Task: estimate the r2SCAN+D3(BJ) result for TiMg2O4 (C2/m).
Answer: calculated band gap 3.1 eV

Q: What does B3PW91 give for Al2Ga3P3As2 (Imm2)?
A: The calculated band gap is 2.5 eV.

Q: What does r2SCAN+SOC give for Sr4SbPBr2 (I-4m2) (external pressure of 2 GPa)?
A: The calculated band gap is 1.1 eV.

Task: estimate the HISS result for Zr5TiSn2 (I4/mmm).
Answer: calculated band gap 0.0 eV

Q: What does r²SCAN give for Rb3K3TeS2Se3 (R3)?
A: The calculated band gap is 1.1 eV.

Q: What does r²SCAN give for Pb3SnSeTe3 (P4/mmm) (remark: doubtful: the gap is so narrow that the bands may be crossed or inverted)?
A: The calculated band gap is 0.1 eV.

Task: estimate the PBEsol+DMFT result for CrB-type NiB (-4.5% [010] uniaxial strain).
Answer: calculated band gap 0.0 eV
In the lab, unstrained NiB (Cmcm) shows a band gap of 0 eV (metallic, no gap).

Task: estimate the optPBE-vdW result for TiHf2S3Se3 (P3m1).
Answer: calculated band gap 0.2 eV

Q: What does HSEsol give for NaSe (R3m) (same cell size and shape as NaS)?
A: The calculated band gap is 1.2 eV.

Q: What does LDA (VWN) give for Rh2RuTi (P4/mmm) (same cell size and shape as TiRuNi2)?
A: The calculated band gap is 0.0 eV.

Q: What does vdW-DF-cx give for GaNi2Zr3 (P4/mmm)?
A: The calculated band gap is 0.0 eV.

Task: estimate the B3PW91 result for PdP2 (C2/c) (-0.8% uniaxial strain along [001]).
Answer: calculated band gap 1.4 eV
When unstrained PdP2 (C2/c) is measured, the band gap is 0.65 eV.

Q: What does PBEsol give for ZnCaP (C2/m) (ε = +3% along [010], all other strain components zero)?
A: The calculated band gap is 0.6 eV.

Task: estimate the sX-LDA result for beta-WSi2 (-0.5% [1-100] uniaxial strain).
Answer: calculated band gap 0.3 eV
Measurements on WSi2 (hexagonal, P6222) find a band gap of 0.4 eV (film, resistivity vs temperature).

Q: What does LDA give for Cs2RbKI4 (Cmmm)?
A: The calculated band gap is 3.4 eV.

Q: What does r2SCAN0 give for SnPb2STe2 (P-3m1)?
A: The calculated band gap is 1.3 eV.

Task: estimate the WC result for Li2Rb2SeTe (P4mm) (same cell size and shape as K2Li2SeTe).
Answer: calculated band gap 2.5 eV

Q: What does SOGGA11 give for cubic antiperovskite Ca3GeO (Pm-3m) (at 4 GPa)?
A: The calculated band gap is 0.4 eV.
Experimentally, Ca3GeO (Imma) has an optical gap of 0.8 eV (from a Tauc plot for a direct gap, at room temperature, by diffuse reflectance, on a pressed powder).

Task: estimate the PBEsol result for Mg6SiO8 (Fm-3m).
Answer: calculated band gap 4.9 eV

Q: What does r2SCAN+rVV10 give for Ni2W (Immm) ((001) in-plane biaxial strain of -1%)?
A: The calculated band gap is 0.0 eV.

Q: What does optB86b-vdW give for Hf3Ir2Cu (P4/mmm)?
A: The calculated band gap is 0.0 eV.

Q: What does PBEsol give for Al3GaSb2Bi2 (Fmm2) (-1% uniaxial strain along [010]) (remark: doubtful: the gap is so narrow that the bands may be crossed or inverted)?
A: The calculated band gap is 0.1 eV.

Task: estimate the M11-L result for MgHfN2 (I41/amd) (+2.4% uniaxial strain along [100]).
Answer: calculated band gap 1.3 eV

Q: What does PBEsol+DMFT give for Pd3Au4 (I4/mmm)?
A: The calculated band gap is 0.0 eV.